Simulation summary

With PW91, we obtain for Hg3Zn2SeTe4 (space group Cm, monoclinic) a computed HOMO-LUMO energy gap ΔE_HL of 0.000 eV. Calculations on Mn2Fe3 (space group Immm) with MEAM (force field) yield an atomic volume of 12.0 Å³/atom. Calculations on a Vac_Se^{×} center (site 2 of 2) in IrSeTe (space group R3, rhombohedral) (24 atoms per supercell, pure elements as reference) with DFT-PBE yield a defect formation energy of 1.51 eV. With MACE-MPA-0 (machine-learned potential), we obtain for a neutral Mg-on-Zn antisite in Mg2ZnO3 (space group P-3m1) (24-atom cell, from the pure elements) a defect formation energy of -2.84 eV. With DFT-PBE, we obtain for the (11-20) Si2CGe surface (space group R3m, rhombohedral) (film 5.1 angstroms in thickness) a mean nearest-neighbour (NN) spacing of 2.001 angstrom, a separation of the film's two opposite outermost atomic planes of 4.774 angstrom and a separation of the closest pair of atoms of 1.806 angstrom. Calculations on a Se_I center in rocksalt CsI (1 out of 16) with DFT-PBE yield a total spin moment m_s of the cell of 1 μ_B and a max. atomic spin moment m_s of 0.902 μ_B. Calculations on In3GaAlSb5 (space group R3m) with DFT-r2SCAN yield a ΔE_f of -0.23 eV per atom. Calculations on a Pb_Mg center in MgGa3 (space group P6_3/mmc, hexagonal) (1 out of 6) with DFT-PBEsol (remark: doubtful) yield a substitution energy E_sub of 0.93 eV. Calculations on SnGe4SeTe4 (space group R3m, rhombohedral) with DFT-PBEsol yield an atomic volume of 26.3 Å³/atom. With r2SCAN+D3(BJ), we obtain for a Vac_W^{×} center in Hf2Nb3WN6 (space group P3m1, trigonal) (48 atoms per supercell, pure elements as reference) (remark: doubtful: it includes the strain energy of another functional's geometry) a defect formation energy of -0.49 eV. Calculations on a Vac_Ni^{×} center in NiSbTe4 (space group P2/m, monoclinic) (24 atoms per supercell, pure elements as reference) with DFT-PBE yield a defect formation energy of 1.08 eV. With WC, we obtain for the (001) rutile CrO2 surface (space group P4_2/mnm, tetragonal) (film 7.3 angstroms in thickness) a magnetization M of 0.67 μ_B/atom. With DFT-PBEsol, we obtain for the (100) LiMnPO4 surface (space group I-4, tetragonal) (film 9.7 angstroms in thickness) a surface energy σ of 0.62 J/m2. With BLYP, we obtain for Pt3NiSi4 (space group P21/m) a near-Fermi-level density of states (DOS, window half-width ≈ 0.4 eV) of 0.272 states/eV per atom. Calculations on a neutral As vacancy in Al2AsSb (space group R3m) (28-atom cell, from the pure elements) with DFT-PBEsol yield a defect formation energy of 3.68 eV. Calculations on α-AgF2 with PBE+D3(BJ) yield an a of 5.257 angstrom, a b-axis length of 5.679 angstrom, a c-axis lattice parameter of 5.806 angstrom, a theoretical density of 5.589 g cm⁻³, a mean nearest-neighbour (NN) spacing of 2.102 angstrom and an average layer-to-layer distance of 2.903 angstrom. Measurements on it find a = 5.568, b = 5.831, c = 5.101 Å (orthorhombic Pbca, single crystal, single-crystal X-ray diffraction, on the paper's own axes) and a density of 5.942 g/cm³ (orthorhombic).